crystal & symmetry & system & theory & volume per atom [A^3/atom] & experiment \\
\hline
Zn$_2$CdMgO$_4$ & Cm, no. 8 & +3% uniaxial strain parallel to [010] & PW91 & 13.5 & - \\
Al$_4$Ni$_2$W$_3$ & C222, no. 21 & at a pressure of 7.5 GPa & PET-OMat-S (machine-learned potential) & 13.8 & - \\
fluorite-type SrCl2 & Fm-3m & - & DFT-PBE & 29.1 & volume 28.30 Å³/atom (diffraction) \\
Hf2Au & I4/mmm & -1.5% biaxial strain in the (001) plane & DFT-PBEsol & 19.6 & unstrained Hf2Au (I4/mmm): volume 20.19 Å³/atom (diffraction) \\
α-SnO & P4/nmm & +1.5% biaxial strain in the (001) plane & PBE+D3(BJ) & 17.9 & unstrained SnO (P4/nmm): volume 17.46 Å³/atom (diffraction) \\
TaYO$_4$ & P2$_1$, no. 4 & - & DFT-PBE & 12.2 & TaYO4 (P2/c): volume 12.21 Å³/atom (diffraction) \\
InAl$_3$N$_4$ & Cm, no. 8 & -1.5% uniaxial strain parallel to [010] & DFT-r2SCAN & 11.5 & - \\
SnPb & R$\bar{3}$m, no. 166 & - & DFT-PBE & 30.0 & - \\
YAlO$_3$ & P3m1, no. 156 & at a pressure of 10 GPa & DFT-PBEsol & 10.8 & YAlO3 (P63/mmc) at ambient pressure: volume 12.34 Å³/atom (diffraction) \\
GeSi5 & P3m1 & -2% biaxial strain in the (0001) plane & DFT-PBE & 20.3 & - \\
Ru$_2$LaKO$_6$ & P4/mmm, no. 123 & -1% (100) biaxial strain & DFT-PBEsol & 11.8 & - \\
Ca$_2$Br$_3$Cl & Pm, no. 6 & +1.2% uniaxial strain parallel to [001] & MACE-MPA-0 (machine-learned potential) & 32.9 & - \\
4H-ZnS & P6$_3$mc, no. 186 & -1.5% (0001) biaxial strain & DFT-r2SCAN & 19.1 & unstrained ZnS (4-layer polytype, P63mc): volume 19.81 Å³/atom (diffraction) \\
NiCoO$_2$ & R$\bar{3}$m, no. 166 & +1.2% (11$\bar{2}$0) biaxial strain & rigid-ion Morse (force field) & 9.5 & - \\
CdTaSe$_2$ & P$\bar{6}$m2, no. 187 & - & SevenNet-0 (machine-learned potential) & 23.9 & - \\
Nb$_2$TaTiN$_4$ & P4/mmm, no. 123 & at a pressure of 3 GPa & PET-OMat-S (machine-learned potential) & 10.6 & - \\